[r²SCAN+rVV10] TlZn2SbTe4 (space group No. 164): average volume per atom = 31.4 Å³ per atom
[PBE+D3] ZrICl (space group No. 156): average volume per atom = 25.4 Å³ per atom
[r2SCAN] strontium magnesium phosphide SrMg7P (space group No. 107): average volume per atom = 23.5 Å³ per atom
[r2SCAN] Zn2TiO4 (space group Imma): average volume per atom = 10.8 Å³ per atom [observed: Zn2TiO4 (P4322): volume = 10.81 Å³/atom (diffraction)]
[r2SCAN] lithium strontium arsenide Li4SrAs2 (space group No. 166): average volume per atom = 19.2 Å³ per atom
[vdW-DF-cx] yttrium germanide YGe3 (space group No. 63): average volume per atom = 20.2 Å³ per atom
[r2SCAN] iridium platinum boride Ir3Pt2B (space group No. 160): average volume per atom = 13.4 Å³ per atom
[r²SCAN+rVV10] CaBeSiO4 (space group No. 82): average volume per atom = 11.8 Å³ per atom